Calculated properties

Sc<sub>3</sub>As<sub>2</sub> in #62, (010) surface plane, 5.8 Å film
functional: HISS
average DOS within approximately ±0.2 eV of the Fermi level: 0.667 states/eV per atom

AlRu<sub>4</sub>Ge<sub>5</sub> in #38
functional: SCAN
average DOS within approximately ±0.4 eV of the Fermi level: 0.436 states/eV per atom
spin polarization near E<sub>F</sub>: 34.80 %
largest single-site spin moment (m<sub>max</sub>): 0.577 Bohr magnetons

AgYMg<sub>2</sub> in #63
functional: r2SCAN+rVV10
average DOS within approximately ±0.4 eV of the Fermi level: 0.582 states/eV per atom

VLi<sub>2</sub>KO<sub>4</sub> in #121
functional: PBEsol
V/N: 12 Å^3/atom

Zn<sub>2</sub>MgO<sub>3</sub> in #164
functional: HSE06
calculated band gap E<sub>g</sub>: 3.7 eV
measured: Zn2MgO3 (alloy, P63mc): band gap 3.99 eV (film, optical transmission)

TiLi<sub>2</sub>Cs<sub>2</sub>O<sub>4</sub> in #2, N at the O position (N<sub>O</sub>) (site 2 of 4), 1 in 16
functional: CAM-B3LYP
calculated HOMO-LUMO energy gap ΔE<sub>HL</sub>: 5.546 eV
net spin magnetisation per cell: 1 Bohr magnetons
largest single-site spin moment (m<sub>max</sub>): 0.678 Bohr magnetons

LuBiO4 in C2/c
functional: HISS
calculated largest spacing between adjacent energy levels near the Fermi level: 3.311 eV
calculated HOMO-LUMO energy gap ΔE<sub>HL</sub>: 3.129 eV

Cu<sub>2</sub>YSi<sub>2</sub>, (100)-cut slab, about 8 Å thick, with Au for the outermost Cu
functional: OFR2
average DOS within approximately ±0.2 eV of the Fermi level: 0.453 states/eV per atom

U<sub>4</sub>SbPN<sub>4</sub> in #65
functional: rVV10
formation energy from the elements: -1.3 eV/atom

CuBaAs in #198, (001) surface plane, 13.2 Å film
functional: mTASK
calculated min. direct gap: 1.576 eV

Zn<sub>2</sub>Cd<sub>2</sub>MgS<sub>5</sub> in #44, (100) surface plane, 7.9 Å film
functional: PBEsol
surface energy: 0.5 J/m2

Sc4Rh7Ge6 in Im-3m, Al substituting for Ge, 1 in 12
functional: PBEsol
average DOS within approximately ±0.4 eV of the Fermi level: 0.454 states/eV per atom

TiZnO<sub>3</sub> in #2, neutral missing O atom (v<sub>O</sub>) (4-fold site), 30-atom cell, from the pure elements
functional: HSE06
ΔE<sub>f</sub>: 4.9 eV

MnNiCo6B4 in Amm2
functional: r²SCAN
average DOS within approximately ±0.4 eV of the Fermi level: 0.659 states/eV per atom
spin polarization near E<sub>F</sub>: -48.70 %
largest single-site spin moment (m<sub>max</sub>): 3.160 Bohr magnetons
enthalpy of mixing ΔH<sub>mix</sub> from the Fmm2 end members MnCo<sub>3</sub>B<sub>2</sub> and NiCo<sub>3</sub>B<sub>2</sub>: 5.261 meV per atom

Al<sub>2</sub>InAs<sub>3</sub> in #9, Pb at the In position (Pb<sub>In</sub>), 1 in 8
functional: MS-B86bl
remark: doubtful: it includes the strain energy of another functional's geometry
ΔE<sub>sub</sub>: 1.3 eV

CuNO<sub>3</sub> in #167, Cd at the Cu position (Cd<sub>Cu</sub>), 1 in 8
functional: MS1
remark: doubtful: it includes the strain energy of another functional's geometry
ΔE<sub>sub</sub>: -0.7 eV

Ti2AlC MAX phase in P63/mmc, Au substituting for Ti, 1 in 16
functional: r²SCAN
ΔE<sub>sub</sub>: 3.4 eV

NbFeGe<sub>2</sub> in #129
functional: r²SCAN
lowest optical-branch frequency at the BZ center (negative for an imaginary mode): 105.3 1/cm

Ag<sub>5</sub>Pt<sub>6</sub> in #12, (100) surface plane, 7.4 Å film
functional: r²SCAN
electron work function: 5.3 eV

SC16 GaAs in Pa-3, W substituting for Ga, 1 in 16
functional: N12
remark: doubtful: it includes the strain energy of another functional's geometry
ΔE<sub>sub</sub>: 3.2 eV

Ni<sub>4</sub>S in #114, (001) surface plane, 5.0 Å film
functional: PBEsol
average DOS within approximately ±0.2 eV of the Fermi level: 1.424 states/eV per atom

AlGaSTeSe in #1
functional: MS1
electron band mass: 0.52 m0

B20 RuSi, Br at the Ru position (Br<sub>Ru</sub>), 1 in 16
functional: HSE06
remark: doubtful: it includes the strain energy of another functional's geometry
ΔE<sub>sub</sub>: 7.3 eV

Ni<sub>2</sub>PdPt in #160, (11-20) surface plane, 4.0 Å film
functional: PBEsol
calculated band gap E<sub>g</sub>: 0.0 eV